Benchmark for Na2Y2B2TeO10 (P21/c)

Density. Calculations give 4.32 g/cm³ with DFT (r2SCAN) and 4.36 g/cm³ with r2SCAN+rVV10. Experiment gives 4.339 g/cm³ (calculated from X-ray cell, X-ray diffraction).

Volume. Calculations give 12.06 Å³/atom with DFT (r2SCAN) and 11.93 Å³/atom with r2SCAN+rVV10. In the lab it is 12.00 Å³/atom (293 K, diffraction).